F6K3Zn (space group P-1, No. 2), +3% biaxial strain in the (001) plane, other dimensions held | HSE06 | E(ε) − E(0): 6.486 meV per atom | ⟨σ_∥⟩ (tension positive): 1.847 GPa
AlAs3Ga2 (space group P3m1, No. 156), +3.6% biaxial strain in the (0001) plane | PBEsol (remark: doubtful: the gap is so narrow that the bands may be crossed or inverted) | computed bandgap energy: 0.12 eV
TiCr5 (space group C2/m), -1.6% biaxial strain in the (010) plane | r2SCAN | lattice constant a: 8.542 Å | b: 4.135 Å | c-axis lattice parameter: 4.905 Å | D_calc: 7.200 g cm⁻³ | mean nearest-neighbour distance: 2.443 Å | shortest Ti nearest-neighbour distance: 2.452 Å
CaK2O4Pb (space group P2/m, No. 10) | GW (G₀W₀@r²SCAN) | computed bandgap energy: 2.78 eV
InSbSe3 (space group Cmc21, No. 36), -1.5% uniaxial strain along [100] | r²SCAN+D3(BJ) (remark: without LO-TO splitting) | ω_max(Γ): 229 cm-1
AlPd2Rh (space group P4/mmm, No. 123) | HSE06 | mean density of states in a window of roughly ±0.2 eV centred on E_F: 0.692 states/eV per atom | Fermi-surface average of v_F: 4.876 10⁵ m/s | Hill-averaged shear modulus G_H: 63.98 GPa | VRH-averaged elastic modulus E: 173.3 GPa | C11: 242.0 GPa | C12: 183.7 GPa
Al4Co6CuRu (space group I4mm, No. 107) | PBEsol+SOC | mean density of states in a window of roughly ±0.4 eV centred on E_F: 0.982 states/eV per atom | maximum site-projected spin moment: 1.294 μB | largest orbital moment magnitude on any atom: 0.045 μB
BaFGeSc (space group P4/nmm, No. 129), -1% biaxial strain in the (110) plane | BEEF-vdW | E(ε) − E(0): 1.446 meV per atom | ⟨σ_∥⟩ (tension positive): -0.779 GPa
FeIr2Ni (space group I-4m2, No. 119) | HSE06 | mean density of states in a window of roughly ±0.2 eV centred on E_F: 0.443 states/eV per atom | spin polarisation near the Fermi level: 35.70 % | maximum site-projected spin moment: 3.493 μB
BiNbO4 (space group Cmc21, No. 36), +2.25% uniaxial strain along [010] | PBEsol | V/N: 14.0 Å3/atom [experimental value: unstrained BiNbO4 (P-1): volume 13.55 Å³/atom (diffraction)]
Ga2NP (space group Pmc21, No. 26) | PET-MAD-S 1.6 (machine-learned potential) | V/N: 15.4 Å3/atom
Si2CN4 (space group Aea2), +1% biaxial strain in the (001) plane | GFN1-xTB (tight binding) | E(ε) − E(0): 2.889 meV per atom | ⟨σ_∥⟩ (tension positive): 3.216 GPa